{"compound": "ZnCdSc4Se8", "space_group": "C2", "method": "PBEsol", "crystal density [g/cm³]": 4.225, "mean NN distance [Å]": 2.519, "a-axis length [Å]": 8.243, "lattice constant b [Å]": 11.69, "lattice constant c [Å]": 8.075, "lattice angle β of the conventional cell [degrees]": 90.77}
{"compound": "In5GaSe6", "system": "sheet, +1.5% biaxial strain in its plane", "method": "r2SCAN", "elastic strain energy [meV atom⁻¹]": 3.507, "mean in-plane 2D stress (positive = tensile) [N/m]": 1.102}
{"compound": "Cd2ZnTe3", "space_group": "Imm2", "system": "ε_biax = -3% in the (010) plane, all other strains zero", "method": "bond-order (force field)", "lowest optical phonon frequency at Γ (imaginary shown as negative) [1/cm]": 59.25}
{"compound": "Cu3PSb", "space_group": "P-6m2", "system": "at 15 GPa", "method": "PBEsol", "remark": "doubtful: the k-mesh, or the interpolation on it, may be too coarse", "electronic density of states near the Fermi level (within about 0.2 eV) [states/eV per atom]": 0.600}
{"compound": "In5S5Cl", "space_group": "P21/m", "method": "PBE", "volume [Å3/atom]": 25.2, "experimental value": "volume 23.65 Å³/atom (diffraction)"}
{"compound": "Hg3S2Se", "space_group": "C2", "method": "PBE+D3(BJ)", "remark": "doubtful", "electron band mass [m0]": 0.82}
{"compound": "Lu2GaScO6", "space_group": "P-6m2", "system": "+4.5% uniaxial strain along [1-100]", "method": "LDA", "volume [Å3/atom]": 12.3}
{"compound": "CaHgPbSe3", "space_group": "P-6", "method": "HSE06", "theoretical electronic band gap [eV]": 0.72}
{"compound": "stishovite (silicon(IV) oxide)", "method": "PET-MAD-S 1.6 (machine-learned potential)", "volume [Å3/atom]": 7.8, "experimental value": "volume 7.75 Å³/atom (diffraction)"}
{"compound": "FeCo2Pt", "space_group": "P2/m", "method": "SevenNet-l3i5 (machine-learned potential)", "bulk modulus B0 [GPa]": 218}
{"compound": "CdHgI4", "space_group": "P-4m2", "method": "r²SCAN+D3(BJ)", "directional harmonic mean hole mass ⟨1/mh*⟩⁻¹ [m0]": 0.603}
{"compound": "TiV2NbO8", "space_group": "Cmm2", "method": "PET-OMat-S (machine-learned potential)", "volume [Å3/atom]": 11.1}
{"compound": "ZnScAlO4", "space_group": "Imma", "method": "PBEsol", "total (electronic + ionic) dielectric constant": 13.0}
{"compound": "Mo2S3Se", "space_group": "Pmm2", "method": "GFN1-xTB (tight binding)", "remark": "doubtful: it relaxed to a cell whose proportions differ from the given one's by over 8%", "volume [Å3/atom]": 18.5}
{"compound": "InGaAl4P6", "space_group": "P3m1", "method": "GFN1-xTB (tight binding)", "volume [Å3/atom]": 22.4}
{"compound": "K2AuFeH6", "space_group": "P4/mmm", "method": "PBE", "theoretical electronic band gap [eV]": 0.00}
{"compound": "Co2NiCu2", "space_group": "R3m", "method": "LDA", "net spin moment [μ_B/atom]": 0.71}
{"compound": "MgAl3B8", "space_group": "Pmmm", "method": "PET-OMat-S (machine-learned potential)", "volume [Å3/atom]": 8.7}
{"compound": "zincblende gallium monophosphide", "system": "[110] axis strained uniaxially by +2%", "method": "PBE+D3", "directional harmonic mean hole mass ⟨1/mh*⟩⁻¹ [m0]": 0.208, "elastic strain energy [meV atom⁻¹]": 3.223, "uniaxial stress σ (positive in tension) [GPa]": 2.550, "experimental value": "unstrained GaP (F-43m): hole mass 0.67 m_e (300 K)"}
{"compound": "rock-salt SrO", "space_group": "Fm-3m", "system": "at 8 GPa", "method": "rigid-ion Morse (force field)", "volume [Å3/atom]": 15.6, "experimental value": "SrO (Fm-3m) at ambient pressure: volume 17.01 Å³/atom (diffraction)"}
{"compound": "strontium metaplumbate", "space_group": "I4/mcm", "method": "r2SCAN", "directional harmonic mean hole mass ⟨1/mh*⟩⁻¹ [m0]": 0.596}
{"compound": "Al2Cu3", "space_group": "R-3m", "method": "SevenNet-l3i5 (machine-learned potential)", "formation energy per atom [eV per atom]": -0.02, "experimental value": "Al2Cu3 (phase not stated): formation enthalpy -26.2 kcal/mol (298 K)"}
{"compound": "MgCd2ZnS4", "space_group": "Cm", "system": "using the MgCd2ZnSe4 cell parameters", "method": "PBEsol", "electron band mass [m0]": 0.14}
{"compound": "niobium hemicarbide", "space_group": "Fd-3m", "method": "RPBE", "remark": "doubtful: it includes the strain energy of another functional's geometry", "formation energy per atom [eV per atom]": -0.47, "experimental value": "Nb2C (phase not stated): formation enthalpy -194.97 kJ/mol (298 K)"}